With GLLB-SC, we obtain for ordered GeS₀.₂₅Se₀.₇₅ (space group Pm, No. 6) (under biaxial strain of +2% in the (001) plane) a reciprocal of the direction-averaged inverse hole effective mass of 0.636 mₑ.
With r²SCAN, we obtain for Be₃Cd₂Zn₂Se₇ (beryllium cadmium zinc selenide) (space group R3m, No. 160) (remark: doubtful: it includes the strain energy of another functional's geometry) an E_form of -0.77 eV/atom.
With PET-OMat-S (machine-learned potential), we obtain for intermetallic Ag₃Cu₃Sn₂ (space group Pm, No. 6) a frequency of the lowest Γ-point optical mode (negative values denote imaginary frequencies) of 52.54 cm⁻¹.
With SevenNet-l3i5 (machine-learned potential), we obtain for Ta4CrC5 (space group R-3m) (remark: without LO-TO splitting) a highest-frequency Γ mode without LO–TO splitting of 631 cm⁻¹.
With HSE06, we obtain for a 2D sheet of ordered Sn₀.₅Ge₀.₅O a conduction band minimum below the vacuum level of 2.20 eV.
Calculations on PbSiS₄ (space group I-4, No. 82) with PBE+D3(BJ) (remark: doubtful: it includes the strain energy of another functional's geometry) yield an E_form of -0.42 eV/atom.
With LDA, we obtain for ordered AlTe₀.₅Se₀.₅ (space group R3m, No. 160) a frequency of the lowest Γ-point optical mode (negative values denote imaginary frequencies) of 55.66 cm⁻¹.
Calculations on NbW (space group R-3m) with PBEsol yield an electronic density of states near the Fermi level (within about 0.2 eV) of 1.127 states/eV per atom and a total energy with respect to the Cmmm structure of 482.7 meV per atom.
Calculations on LuPrSn6 (space group P4/mmm) (+1.6% biaxial strain in the (001) plane, other dimensions held) with r²SCAN yield a magnetic moment per atom of 0.32 μB/atom.
Calculations on intermetallic NbMo (space group Cmmm, No. 65) with PET-OMAD-S (machine-learned potential) yield an E_form of -0.06 eV/atom.
With PBE, we obtain for NbMo2 (space group P-3m1) an electronic density of states near the Fermi level (within about 0.2 eV) of 0.559 states/eV per atom.
With PBEsol, we obtain for ordered Ba₀.₂₅Sr₀.₇₅SiN₂ (space group Cm, No. 8) (under biaxial strain of -1.5% in the (001) plane) a longest Sr–neighbour distance in the first coordination sphere of 2.822 Å and a (001) out-of-plane strain of 0.833 %.
Calculations on Cu₃In₂AlO₆ (copper indium aluminum oxide) (space group C2/m, No. 12) (under biaxial strain of +4.5% in the (010) plane) with PBE yield a calculated band-gap energy of 0.31 eV.
With PBE, we obtain for a 2D sheet of VSe₂ (vanadium diselenide) (biaxial strain ε∥ = +2%) a max. atomic spin moment ms of 1.029 Bohr magnetons, an energy difference ΔE with respect to the unstrained lattice of 8.343 meV per atom and a mean normal membrane stress (tension positive) of 2.045 N/m.
With PBE+U, we obtain for Cr₃Nb₅VO₂₁ (chromium niobium vanadium oxide) (space group Cm, No. 8) an E_form of -2.60 eV/atom.
Measurements on K2TeBr6 (Fm-3m) find a volume of 34.47 Å³/atom (diffraction). Calculations on K₂TeBr₆ (potassium hexabromotellurate) (space group P4/mnc, No. 128) with PBE yield a volume per atom of 36.6 Å³/atom.
Calculations on a 2D sheet of AgInI₂ (silver indium iodide) with LDA yield an ionization potential of 5.36 eV.
Calculations on intermetallic RuCoNi₂Al₅ (space group Pmm2, No. 25) (at 8 GPa) with PBEsol yield a calculated band-gap energy of 0.00 eV.
Experimentally, BaPd2P2 (P4/mmm) has a = 4.256, c = 5.647 Å (CeMg2Si2 type, powder). With r²SCAN, we obtain for BaPd2P2 (space group P4/mmm) a crystal density of 6.552 g cm⁻³, an average nearest-neighbour interatomic distance of 2.617 Å, a unit-cell parameter a of 4.274 Å, a cell parameter along the c axis of 5.719 Å and an average of the 5 shortest interatomic distances from the P site of 2.430 Å.
Calculations on Li7TaSe6 (space group R3) with LAK yield a reciprocal of the direction-averaged inverse hole effective mass of 0.413 mₑ.
With GW (G0W0@PBE), we obtain for K2S (space group Fm-3m) a calculated band-gap energy of 4.35 eV.
With PBE, we obtain for Ni₃Pb₂Se₂ shandite ((10-10) plane strained biaxially by +1.5%, remaining dimensions unchanged) an electronic density of states near the Fermi level (within about 0.2 eV) of 0.543 states/eV per atom, an energy difference ΔE with respect to the unstrained lattice of 3.336 meV per atom and an avg. in-plane stress (+ = tension) of 1.730 GPa.
Calculations on NbWMo₂Se₈ (niobium tungsten molybdenum selenide) (space group Imm2, No. 44) with optB88-vdW yield a calculated band-gap energy of 0.00 eV.
Calculations on Pt₂Ge₃ (platinum germanide) (space group Pnma, No. 62) with WC yield an electronic density of states near the Fermi level (within about 0.4 eV) of 0.280 states/eV per atom.
With vdW-DF-cx, we obtain for Ca₂InTaO₆ (calcium indium tantalum oxide) (space group P4/mmm, No. 123) a volume per atom of 13.4 Å³/atom.
Calculations on MoReTe₄ (molybdenum rhenium telluride) (space group P-6m2, No. 187) with LDA yield a volume per atom of 24.0 Å³/atom.
With LDA, we obtain for Pb₃SSeTe (space group I4mm, No. 107) (remark: doubtful: the gap is so narrow that the bands may be inverted) a reciprocal of the direction-averaged inverse hole effective mass of 0.130 mₑ.
Calculations on AgTaS₃ (silver tantalum sulfide) (space group R3c, No. 161) with PBE (remark: doubtful) yield an ε(0) of 30.3.
Calculations on Sc₅InN₆ (scandium indium nitride) (space group P2/m, No. 10) (+2% uniaxial deformation along [010]) with r²SCAN (remark: without LO-TO splitting) yield a highest-frequency Γ mode without LO–TO splitting of 644 cm⁻¹.
With SevenNet-0 (machine-learned potential), we obtain for intermetallic BaHfNi₄Al₆ (space group P6/mmm, No. 191) (under biaxial strain of +1.2% in the (0001) plane) an energy difference ΔE with respect to the unstrained lattice of 2.742 meV per atom and an avg. in-plane stress (+ = tension) of 2.165 GPa.
In the lab, GaP (F-43m) shows a density of 4.1297 g/cm³ (single crystal, 300 K). In the lab, GaP (P63mc) shows a = 3.842, c = 6.335 Å (nanostructure, synchrotron X-ray diffraction). Calculations on 2H-gallium phosphide with r²SCAN yield a crystal density of 4.133 g cm⁻³, an average nearest-neighbour interatomic distance of 2.357 Å, a unit-cell parameter a of 3.841 Å, a cell parameter along the c axis of 6.335 Å and an average of the 4 shortest interatomic distances from the Ga site of 2.360 Å.
With PBE, we obtain for IrMoO₅ (iridium molybdenum oxide) (space group Amm2, No. 38) ((001) plane strained biaxially by +3%, remaining dimensions unchanged) an average nearest-neighbour interatomic distance of 1.934 Å, a distance from oxygen to the closest atom in its first coordination shell of 1.787 Å and a longest O–neighbour distance in the first coordination sphere of 2.074 Å.